Computed values

Within r2SCAN+rVV10, the (110) facet of Pd$_6$B (C2/c) is found to have a surface energy per unit area of 2.03 J/m².

Within r2SCAN, Ti$_2$Ga$_2$O (P6$_3$/mmc) is found to have a V/N of 14.0 Å³ per atom.

Ni$_3$Al$_2$Si (P4/mmm) was studied in r2SCAN, where its ρ$_{calc}$ equals 6.25 g/cc, its energy relative to competing phases equals 32 meV/atom, its cohesive energy equals 4.88 eV per atom and its Fermi-level density of states equals 0.32 per eV per atom.

Within r2SCAN, Mg$_3$Al$_{14}$O$_{24}$ (P$\bar{3}$m1) is found to have a V/N of 9.4 Å³ per atom.

Within r2SCAN, the (110) facet of CaAu$_5$Al (I$\bar{4}$m2) is found to have a surface energy per unit area of 0.83 J/m².

HfW2O8 (P-31c) was studied in r2SCAN+rVV10, where its V/N equals 15.1 Å³ per atom.

Within r2SCAN, the (001) facet of La$_5$CTe$_4$ (I4/m) (remark: on (001), N next to La, H to C) is found to have a r2SCAN dissociative adsorption energy of NH$_3$ (adjacent fragments) of -1.93 eV.

A neutral oxygen vacancy in NiCr$_3$Ru$_4$(BO$_3$)$_8$ (P1) (O-rich limit) was studied in r2SCAN, where its formation energy equals 3.70 eV.

Within r2SCAN, Fe$_2$Co$_3$Al (P4/nmm) is found to have a net magnetic moment μ of 1.67 Bohr magnetons per atom.

Within r2SCAN, K$_2$SnF$_4$ (Cc) is found to have a formation energy per atom of -2.75 eV per atom.

Pb$_3$Ti$_2$O$_7$ (Cmc2$_1$) was studied in r2SCAN+rVV10, where its bulk modulus K equals 79 GPa.

Within r2SCAN, Sc$_3$GeN$_3$ (P2$_1$/m) is found to have a ρ$_{calc}$ of 4.49 g/cc, an energy relative to competing phases of 247 meV/atom, a cohesive energy of 5.95 eV per atom and a Fermi-level density of states of 0.06 per eV per atom.

Within r2SCAN, B2 IrGa is found to have a V/N of 13.9 Å³ per atom. Experiment gives it a volume of 13.55 Å³/atom (diffraction).

The (0001) facet of ErV$_{17}$B$_{36}$ (P6/mmm) was studied in r2SCAN, where its electron work function equals 3.30 eV.

Within r2SCAN, the (321) facet of TaRu$_4$Al$_3$ (Im$\bar{3}$m) is found to have a surface energy per unit area of 2.85 J/m².

Within r2SCAN, the (310) facet of Ba$_3$Ta$_4$O$_{12}$ (Im$\bar{3}$m) is found to have a surface energy per unit area of 1.29 J/m².